[PET-OMat-S (machine-learned potential)] Ba3Cd2Sb4 (C2/m), uniaxial [010] strain of -1%: volume = 36 Å³/atom; vs expt.: unstrained Ba3Cd2Sb4 (C2/m): volume 34.31 Å³/atom (120 K, diffraction)